Computed values

## BaI4 (P21)
r2SCAN with spin-orbit coupling results
bandgap computed using r2SCAN with SOC: 1.51 eV

## YTc2Si2 (I4/mmm)
DFT (r2SCAN) results
remark: the magnetic order is undecided
net magnetic moment μ: 0.11 Bohr magnetons per atom

## BiMgO(BO3) (Pnma)
HSE06, of the electrons alone, at long wavelengths results
optical anisotropy Δn: 0.009
refractive index (RI): 2.013

## La3Cu4P4O2 (I4/mmm)
DFT (r2SCAN) results
shear modulus μ: 50 GPa
Young's modulus: 127 GPa

## Zr3GeO7 (R3m)
DFT (r2SCAN) results
remark: without LO-TO splitting
highest-frequency Γ mode without LO–TO splitting: 690 cm^-1

## In5Sb (P6/mmm)
r2SCAN+rVV10 results
theoretical density: 7.23 g cm⁻³
cohesive energy: 2.66 eV per atom
density of states at the Fermi level: 0.554 per eV per atom

## La5AcIn2 (P4/mmm)
PBEsol with the coupling to phonons results
linear specific heat coefficient: 76.23 mJ/(mol K²)

## RbLiCu2I4 (I222)
r2SCAN+rVV10 results
formation enthalpy: -0.80 eV per atom

## Cs2PdTeSe (Imm2)
hybrid DFT (HSE06) results
computed direct gap Eg^dir: 2.22 eV

## MgIr4Al3 (P4/mmm)
DFT-PBEsol results
formation enthalpy: -0.83 eV per atom

## Rb2CuIrF6 (Fm-3m)
r2SCAN+rVV10 results
cell volume per atom: 14.5 Å3/atom

## Tl2O (P42/mnm)
rev-vdW-DF2 results
cell volume per atom: 33.4 Å3/atom
experiment: Tl2O (R-3m): volume = 22.51 Å³/atom (diffraction)

## Na2ZnGeO4 (Pc)
hybrid DFT (HSE06) results
computed electronic band gap: 4.60 eV

## BaPd2P4 (I4/mmm)
DFT (r2SCAN) results
theoretical density: 5.64 g cm⁻³
energy above the lowest-energy combination of other phases: 19 meV atom⁻¹
cohesive energy: 4.16 eV per atom
density of states at the Fermi level: 0.24 per eV per atom

## SrZrWN3 (P3m1), wavelength: 633, thickness: 10
DFT-PBEsol results
lowest plasma energy Ep over electric-field directions: 2.93 eV
R at 633 nm: 49 %
plasmonic FOM (−Re ε/Im ε) at 633 nm: 0.00
L*: 76
a*: -9
b* value: 20

## CsTlBi2S4 (Pm)
r2SCAN, of the electrons alone, at long wavelengths results
optical anisotropy Δn: 0.457
refractive index (RI): 2.931